DFT results

compound, space group, case, functional, computed largest gap near E_F [eV], computed occupied-unoccupied gap [eV], lab value
ZnSe, P6422, "neutral H interstitial, 24-atom cell", PBEsol+D3(BJ), 0.446, 0.000, "undoped ZnSe (zincblende, F-43m): band gap = 2.67 eV"
CrSiTe3 (chromium silicon tritelluride), R-3, -, rev-vdW-DF2, 0.407, 0.407, "band gap = 0.4 eV (layered rhombohedral R-3, single crystal, 300 K, UV-visible absorption)"
Mo4SeS3Te4, -, two-dimensional (2D) nanosheet, HSE06, 1.773, 1.773, -
BC2N, P2221, "neutral vacancy on the nitrogen sublattice (V_N), biaxially strained by -0.8% in the (010) plane, cell of 64 atoms", PBE, 1.104, 0.379, "undoped BC2N (phase not stated): band gap = 2.1 eV (indirect, high-resolution EELS)"